{"compound": "hafnium diselenide", "space_group": "P6₃mc, hexagonal", "method": "BEEF-vdW", "atomic volume [A^3/atom]": 28}
{"compound": "Sc₃Si", "space_group": "Pm-3m, cubic", "method": "mBEEF", "atomic volume [A^3/atom]": 20}
{"compound": "NbAu4", "space_group": "I4/m", "system": "-2.4% uniaxial strain along [001]", "method": "TM", "computed E_gap [eV]": 0.0}
{"compound": "HfWVN₃", "space_group": "Imm2, orthorhombic", "method": "DFT (LDA)", "density of states within about 0.2 eV of the Fermi energy [states/eV per atom]": 0.465}
{"compound": "NbCo2Zn", "space_group": "Fm-3m", "system": "+2.4% biaxial strain in the (001) plane, other dimensions held", "method": "DFT-r2SCAN", "min. optical phonon freq. at Γ (imag. as negative) [cm⁻¹]": 186.7}
{"compound": "IrAgCu₂", "space_group": "Pmm2, orthorhombic", "method": "PET-OMAD-S (machine-learned potential)", "remark": "without LO-TO splitting", "highest phonon wavenumber at q = 0 (without LO–TO splitting) [cm⁻¹]": 238}
{"compound": "CoCu8", "space_group": "I4/mmm", "system": "on the lattice of CoNi8", "method": "PET-OMat-S (machine-learned potential)", "remark": "without LO-TO splitting", "highest phonon wavenumber at q = 0 (without LO–TO splitting) [cm⁻¹]": 271}
{"compound": "InGaAlP3", "space_group": "P3m1", "method": "MACE-MPA-0 (machine-learned potential)", "remark": "without LO-TO splitting", "highest phonon wavenumber at q = 0 (without LO–TO splitting) [cm⁻¹]": 425}
{"compound": "beta-silicon nitride", "space_group": "P6₃/m, hexagonal", "system": "-2% uniaxial deformation along [0001]", "observed": "unstrained Si3N4 (P63/m): volume 10.40 Å³/atom (295 K, diffraction)", "method": "GFN1-xTB (tight binding)", "atomic volume [A^3/atom]": 11}
{"compound": "MgCdPt2In2", "space_group": "P-4m2", "system": "+2% biaxial strain in the (001) plane, other dimensions held", "method": "DFT-PBEsol", "min. optical phonon freq. at Γ (imag. as negative) [cm⁻¹]": 70.33}
{"compound": "MgGaTlSe₂Te₂", "space_group": "C2, monoclinic", "method": "DFT-PBEsol", "remark": "without LO-TO splitting", "highest phonon wavenumber at q = 0 (without LO–TO splitting) [cm⁻¹]": 256}
{"compound": "ordered Ga₀.₄In₀.₆N", "space_group": "R3m, rhombohedral", "method": "MACE-MPA-0 (machine-learned potential)", "bulk modulus B [GPa]": 120}
{"compound": "zinc-blende boron phosphide", "system": "under uniaxial strain of +2% in the [110] direction, other dimensions fixed", "method": "DFT-r2SCAN", "strain energy [meV atom⁻¹]": 5.803, "longitudinal stress in uniaxial tension (+) or compression (−) [GPa]": 7.803}
{"compound": "Zr₂SnN", "space_group": "R3m, rhombohedral", "method": "PET-OMat-S (machine-learned potential)", "atomic volume [A^3/atom]": 17}
{"compound": "InGa6P7", "space_group": "R3m", "method": "revPBE0+SOC", "computed smallest direct gap [eV]": 2.736}
{"compound": "ordered Sc₀.₂₅In₀.₅Al₀.₂₅N", "space_group": "R-3m, rhombohedral", "system": "(0001) in-plane biaxial strain of +3.6%", "method": "vdW-DF-cx", "atomic volume [A^3/atom]": 12}